First-principles data

NiV<sub>11</sub>O<sub>18</sub> [P1]
functional: r2SCAN+U
volume: 10.1 Å³/atom

Li<sub>2</sub>Fe<sub>2</sub>Si<sub>4</sub>O<sub>11</sub> [P-1]
functional: r2SCAN+U
energy of formation: -2.68 eV/atom

Na<sub>4</sub>ZnO<sub>3</sub> [Cc], NSP calculation
functional: r2SCAN+U
bulk modulus: 52 GPa

RuSn(201) surface [P2<sub>1</sub>3]
functional: DFT-r2SCAN
surface energy: 1.44 J/m2

ordered AlSb<sub>0.5</sub>As<sub>0.5</sub>(110) surface [I-42d]
functional: r2SCAN+rVV10
ionization energy: 5.35 eV

GeV<sub>3</sub>O<sub>9</sub> [P4/ncc]
functional: r2SCAN+U
bulk modulus: 19 GPa

NaAlSiO<sub>4</sub> [P2<sub>1</sub>/m]
functional: DFT-r2SCAN
density: 3.24 g/cm³
cohesive energy: 5.80 eV/atom
expt.: NaAlSiO4 (nepheline, P63): density 2.6 g/cm³ (specific gravity of mineral)

Y2MnRu3 [P63/mmc], (0001) surface
functional: DFT-r2SCAN
work function: 2.66 eV

B1 TiC
functional: derived from VASP (r2SCAN) and from the RPA on formation and cohesion (on r2SCAN's orbitals)
disagreement between the RPA's formation energy and the functional's: 0.07 eV per atom

CsNiCl3-type CsCdBr<sub>3</sub>
functional: r2SCAN+U
volume: 35.3 Å³/atom
expt.: CsCdBr3 (P63mc): volume 34.87 Å³/atom (293 K, diffraction)

SrCu<sub>3</sub>Sn<sub>4</sub>O<sub>12</sub> [Im-3]
functional: r2SCANh
calculated band gap: 2.89 eV

Ti<sub>5</sub>S<sub>8</sub>(11-1) surface [C2/m]
functional: DFT-r2SCAN
surface energy: 0.40 J/m2